wurtzite MgSe, under biaxial strain of -1.5% in the (10-10) plane by BLYP -> theoretical band gap 2.62 eV [experimental value: unstrained MgSe (zincblende, F-43m): band gap = 4.0 eV]
half-Heusler NiLuSb by TPSSh -> theoretical band gap 0.42 eV
PbHg3TeSe3 in Cm, on the lattice of CdHg3TeSe3 by rSCAN -> theoretical band gap 1.00 eV
CaFeO2 in C2/m by r2SCAN+rVV10 -> theoretical band gap 0.00 eV
Zn2Cd2Se3Te in No. 6, [001], [010] shear strain component = +6.75% by PBEsol -> theoretical band gap 0.58 eV
AuLa2Si in No. 47 by r²SCAN -> theoretical band gap 0.00 eV
Cu3Si in P63/mmc by MS-B86bl -> theoretical band gap 0.00 eV
AlCuAu4 in No. 65 by rev-vdW-DF2 -> theoretical band gap 0.00 eV
Sn3CeO8 in No. 221 by PBEsol -> theoretical band gap 0.39 eV
Zn4SSeTe2 in No. 8 by r²SCAN -> theoretical band gap 0.91 eV
Al2Ti in No. 63 by HSEsol -> theoretical band gap 0.00 eV
Na2La4Ta2S11O in P1, at 6 GPa by optB88-vdW -> theoretical band gap 1.20 eV
Sn2SrSb2 in No. 12 by r2SCAN50 -> theoretical band gap 1.22 eV
ordered CdS0.75Se0.25 in No. 25 by HSE06 -> theoretical band gap 1.85 eV
Sn2Zn2SbP3 in No. 5 by optB88-vdW -> theoretical band gap 0.22 eV
SnZnF6 in No. 148, biaxially strained by +3% in the (0001) plane, cell otherwise fixed by DD-RSH-CAM -> theoretical band gap 10.80 eV
Ga5AlCo4Pt2 in No. 139 by HSE06 -> theoretical band gap 0.00 eV
Ga2Ni2LaMg in No. 12 by r2SCAN+rVV10 -> theoretical band gap 0.00 eV
YbTl2Cl4 in No. 139, lattice parameters set to Cs2YbCl4 values by rMS-RPBEl (remark: 4f levels left out) -> theoretical band gap 4.24 eV
Bi2Ni in No. 12, +2.4% [001] uniaxial strain by PBEsol -> theoretical band gap 0.00 eV
ordered Ba0.5Sr0.5O2 in No. 65, under biaxial strain of -1% in the (100) plane by HSE06 -> theoretical band gap 4.19 eV
TiP2S6 in No. 146 by HSE06+D3 -> theoretical band gap 2.23 eV
VAg2BaS4 in No. 23 by r²SCAN -> theoretical band gap 0.00 eV
anti-ReO3 Cu3N by r²SCAN -> theoretical band gap 0.23 eV [experimental value: optical gap = 1.92 eV (anti-ReO3, UV-vis absorption)]
ordered LaI0.5Br2.5 in No. 8 by HSE06+D3(BJ) -> theoretical band gap 3.46 eV
Al3GaPAs3 in No. 160 by GW (G0W0@HSE06) -> theoretical band gap 2.27 eV
NbAlO4 in No. 216 by evGW0@PBEsol -> theoretical band gap 7.63 eV
orthorhombic Sb2Se3, -1% [001] uniaxial strain by EV93 -> theoretical band gap 1.10 eV [experimental value: unstrained Sb2Se3 (Pnma): band gap = 1.15 eV]
AuRbSe in No. 63 by r2SCANh -> theoretical band gap 2.73 eV
Ca3SiO in No. 74 by PBEsol+D3(BJ) -> theoretical band gap 0.00 eV [experimental value: band gap = 0.87 eV (powder, diffuse reflectance)]
CuSe in No. 59 by HSE12s -> theoretical band gap 0.00 eV
Cr2AlB2 in Cmmm by HSE06 -> theoretical band gap 0.00 eV